## HfIn4Ta (space group P4/mmm), +1% (001) biaxial strain
HSE06 results
calculated band-gap energy: 0.00 eV

## RbLuTe2 (space group P63/mmc)
LDA results
formation energy per atom: -1.33 eV per atom

## full-Heusler AlCo2Cr, +1% (001) biaxial strain
r2SCAN results
calculated density: 7.125 g/cm³
avg. NN distance r_NN: 2.461 Å
shortest Co nearest-neighbour distance: 2.461 Å
maximum distance from Co to its first-shell neighbors: 2.461 Å
perpendicular strain ε_⊥ along the (001) normal: -1.082 %

## Al2Mn (space group P4/mmm)
r2SCAN results
formation energy per atom: -0.16 eV per atom

## MoS2SnTe2 (space group P-6m2)
HSE06 results
remark: doubtful: it includes the strain energy of another functional's geometry
formation energy per atom: -0.22 eV per atom

## GaIn2O6Y (space group P-6m2)
WC results
remark: doubtful: it includes the strain energy of another functional's geometry
formation energy per atom: -2.07 eV per atom

## AgInP2SSe5 (space group P1)
HSE06+D3 results
lowest zone-center optical phonon frequency (negative if imaginary): 13.35 cm-1

## CsZnP (space group P63/mmc)
TM results
hole effective mass (harmonic mean over directions): 0.209 m0

## Ta2AlC (space group Cm)
rev-vdW-DF2 results
density of states N(E) averaged over approximately E_F ± 0.4 eV: 0.309 states/eV per atom

## LuSbTe (space group I4/mmm)
mBEEF results
formation energy per atom: -1.00 eV per atom

## Li2MgTe4Th (space group P2/m)
CAM-B3LYP results
Debye temperature from elastic wave velocities: 182.6 K

## Ag2Cu2Te4Ti (space group I-42m)
HSE06 results
calculated density: 6.132 g/cm³
avg. NN distance r_NN: 2.643 Å
a: 6.116 Å
c: 13.05 Å
average distance from the Te site to its 5 nearest neighbors: 2.698 Å

## Cl2CsI (space group R-3m)
HSE06 results
cell volume per atom: 38.0 A^3/atom
expt.: volume 35.27 Å³/atom (diffraction)

## Tl2AgRhH6 (space group P-3m1)
LAK results
electron band mass: 0.50 m0

## MgCd4Se5 (space group R3m)
B3LYP+SOC results
calculated lowest direct band-gap energy E_dir: 1.696 eV

## CaInSeS (space group R3m), on the lattice of CaYSeS
HSE06 results
calculated band-gap energy: 0.00 eV

## HfAu2In (space group Fm-3m)
WC results
lowest zone-center optical phonon frequency (negative if imaginary): 94.54 cm-1

## BiInSeSn (space group P3m1)
r2SCAN+D3(BJ) results
remark: doubtful: the gap is so narrow that the bands may be inverted
electron band mass: 0.37 m0

## ZrMo2B2 (space group I4/mmm), on the lattice of ZrV2B2
PBEsol results
avg. NN distance r_NN: 2.128 Å
average distance from the Mo site to its 8 nearest neighbors: 2.373 Å

## TlHfS2Cl (space group P21/m), +1.5% uniaxial strain along [010]
PET-OMAD-S (machine-learned potential) results
cell volume per atom: 25.7 A^3/atom

## GePbS6Se2Zr2 (space group Cm), +1% (100) biaxial strain
rVV10 results
lowest zone-center optical phonon frequency (negative if imaginary): 26.40 cm-1

## MoRh (space group R-3m)
optPBE-vdW results
formation energy per atom: -0.04 eV per atom

## Cd2CoSn (space group P63/mmc)
PBEsol results
cell volume per atom: 18.3 A^3/atom

## Ir5Ru (space group P4/mmm)
PBEsol results
bulk resistivity at room temperature: 5.8 μΩ·cm